formula, space group, system, functional, remark, result, expt.
C6FI2N3O6, C2, "+2% uniaxial deformation along [001], cell otherwise fixed", HSE06+D3, -, calculated band gap 3.2 eV, -
CrB-type zirconium monosilicide, -, "ε_[100] = +0.75%, uniaxial", PBEsol, -, volume 17 Å³/atom, unstrained ZrSi (Cmcm): volume = 17.49 Å³/atom (diffraction)
wolframite-type iron vanadate, P2/c, -, HLE17, -, calculated band gap 0.9 eV, FeVO4 (P-1): optical gap = 2.1 eV
C7H8S, P21, "+3.6% biaxial strain in the (010) plane, other dimensions held", r²SCAN+D3(BJ), -, mean distance to the nearest neighbour 1.138 Å; shortest distance from H to its first shell of neighbours 1.083 Å; longest distance from H to its first shell of neighbours 1.348 Å, -
rhombohedral LaFeO3, R-3c, -1% uniaxial strain along [11-20], HSE06, -, largest spin moment on one atom 4.056 μB, unstrained LaFeO3 (Pnma): ordered moment = 4.6 μB (for Fe)
HgP2, P6_3/mmc, -, v2-sregTM, -, calculated band gap 0.2 eV, -
CoPtAgCu, Pmm2, in the CoNiAgCu lattice, LDA, -, net moment 0.3 μB/atom, -
Cs2Rh2NiS4, Cmme, -0.8% biaxial strain in the (001) plane, PBEsol, -, calculated band gap 0.2 eV, -
GaAl4P2As3, R3m, applied [11-20]–[0001] shear of +5.4%, HSE06, -, mean distance to the nearest neighbour 2.397 Å; shortest distance from P to its first shell of neighbours 2.370 Å; longest distance from P to its first shell of neighbours 2.417 Å, -
ZnSnCl6, R-3, +3% biaxial strain in the (0001) plane, HSE06, -, lattice constant a 6.415 Å; lattice constant c 16.55 Å; density 3.351 g/cm³; mean distance to the nearest neighbour 2.464 Å; shortest distance from Sn to its first shell of neighbours 2.459 Å; longest distance from Sn to its first shell of neighbours 2.459 Å, -
CsLaTi2O6, P4/mmm, -, HSE06, -, calculated band gap 3.0 eV, -
CsKCa2As2, P4mm, -, PBEsol, -, lowest optical phonon at the zone centre (negative if imaginary) 45.10 cm⁻¹; mean electronic relative permittivity 6.162; onset of strong absorption (10 per μm) 2.118 eV; reflectance at 589 nm 31.23 %; refractive index at 589 nm 3.470; extinction coefficient at 589 nm 0.450, -
WCoRu3, Cm, "ε_[001] = +1%, uniaxial", r²SCAN, -, volume 13 Å³/atom, -
N, C2/c, at 4 GPa, r²SCAN+D3(BJ), -, volume 14 Å³/atom, -
Mg2ZnAl, P1, -, LDA, -, density of states within about 0.4 eV of the Fermi level 0.332 states/eV per atom, -
Ta4V5, P-3m1, in the Ta4Nb5 lattice, r²SCAN, doubtful, elastic constant C44 37.63 GPa; Poisson's ratio (Hill average) 0.282; longitudinal speed of sound in a polycrystal 3.647 km/s; transverse speed of sound in a polycrystal 2.010 km/s; elastic Debye temperature 254.4 K, -